[rev-vdW-DF2] boron nitride [Fmm2]: average volume per atom = 9.0 Å^3/atom; vs expt.: BN (F-43m): volume 5.91 Å³/atom (diffraction)
[r2SCAN+rVV10] ordered Ge0.125Si0.875C [R3m]: average volume per atom = 10.5 Å^3/atom
[r2SCAN] double perovskite strontium aluminum tantalate [Fm-3m]: average volume per atom = 11.8 Å^3/atom
[PBE] Ge1 Pd6 Si2 [P-6]: average volume per atom = 14.8 Å^3/atom
[r2SCAN] As3 C1 Mo2 Ru2 [P3m1]: average volume per atom = 14.2 Å^3/atom
[MACE-MPA-0 (machine-learned potential)] C4 Mo1 Si3 [Cm]: average volume per atom = 11.1 Å^3/atom
[LDA] C15 ZrV2, (001) plane strained biaxially by +1.2%: average volume per atom = 15.6 Å^3/atom; vs expt.: unstrained ZrV2 (Fd-3m): volume 17.01 Å³/atom (diffraction)
[MS2] AgBr [F-43m]: average volume per atom = 30.4 Å^3/atom; vs expt.: AgBr (Fm-3m): volume 24.07 Å³/atom (diffraction)
[PBE] Al2 La1 Lu1 O6 [Pmma], Pmma-type order, 67% pairs of dissimilar atoms: average volume per atom = 10.7 Å^3/atom
[PBEsol] Zn3As2 [P42/nmc]: average volume per atom = 19.9 Å^3/atom; vs expt.: volume 20.33 Å³/atom (diffraction)
[MACE-MPA-0 (machine-learned potential)] Hf1 O8 Ta3 [P4/mmm]: average volume per atom = 10.6 Å^3/atom
[SevenNet-0 (machine-learned potential)] Ag3CuNi2Sn2 [P-4m2], +1.6% biaxial strain in the (001) plane: average volume per atom = 16.3 Å^3/atom
[MACE-MPA-0 (machine-learned potential)] In1 Na1 O1 [P4/mmm]: average volume per atom = 16.7 Å^3/atom
[rVV10] O6 Pb1 Sn1 Sr1 Zr1 [F-43m]: average volume per atom = 14.4 Å^3/atom
[PBEsol] α-lithium aluminate [R-3m], (11-20) plane strained biaxially by +1%: average volume per atom = 8.3 Å^3/atom; vs expt.: unstrained LiAlO2 (P41212): volume 10.43 Å³/atom (345 K, diffraction)
[r2SCAN] ordered Ta0.25Nb0.75Si0.75Ge0.25 [Pm], under uniaxial strain of -1.2% in the [001] direction: average volume per atom = 16.3 Å^3/atom
[MACE-MPA-0 (machine-learned potential)] In1 Sn1 [Cmme], at p = 1.5 GPa (remark: doubtful: it relaxed to a cell whose proportions differ from the given one's by over 8%): average volume per atom = 26.6 Å^3/atom
[PET-OMAD-S (machine-learned potential)] MoN [P63/mmc], +1.6% biaxial strain in the (0001) plane: average volume per atom = 10.0 Å^3/atom; vs expt.: unstrained MoN (P63mc): volume 10.01 Å³/atom (diffraction)
[PBE] Pd1 Pt1 Si1 [F-43m]: average volume per atom = 15.7 Å^3/atom
[SevenNet-0 (machine-learned potential)] Bi1 Ca3 O8 P1 [R3m]: average volume per atom = 14.3 Å^3/atom
[MS2] Al2 In1 P3 [Pmm2], (010) plane strained biaxially by -3.6%: average volume per atom = 21.0 Å^3/atom
[r2SCAN] defect chalcopyrite CdGa2Se4 [I-4]: average volume per atom = 26.1 Å^3/atom; vs expt.: volume 25.28 Å³/atom (diffraction)
[PBE] Co2 Fe3 Pt1 [Cmmm]: average volume per atom = 12.4 Å^3/atom
[PBEsol] ordered CoGe0.25Si0.75 [Pmc21]: average volume per atom = 11.6 Å^3/atom